hcp Al in P63/mmc, Bi substituting for Al, 1 in 48 by DFT (r2SCAN) => lattice constant a 2.849 Å, c-axis lattice parameter 4.662 Å, ⟨d⟩ from the doped site to its 12 NNs 2.978 Å, per-atom volume change ΔV/V_0 2.796 %
lanthanum palladium zinc germanide La₂Pd₄Zn₃Ge₃ in P6/mmm by DFT-PBEsol => lattice constant a 5.393 Å, c-axis lattice parameter 8.565 Å, density ρ 8.602 g cm⁻³, ⟨d_NN⟩ 2.713 Å, avg. distance from Pd to its 6 NNs 2.648 Å
ruthenium iridium oxide RuIr₃O₈ in Cmmm, Sb substituting for Ir (Sb_Ir) (site 2 of 2), 1 in 6 by DFT-PBE => lattice constant a 6.442 Å, cell parameter along the b axis 6.472 Å, c-axis lattice parameter 6.369 Å, ⟨d⟩ from the doped site to its 6 NNs 2.032 Å, per-atom volume change ΔV/V_0 1.699 %
NbNi₂Al intermetallic in Fm-3m by DFT-PBEsol => lattice constant a 5.925 Å [expt.: a = 5.97 Å]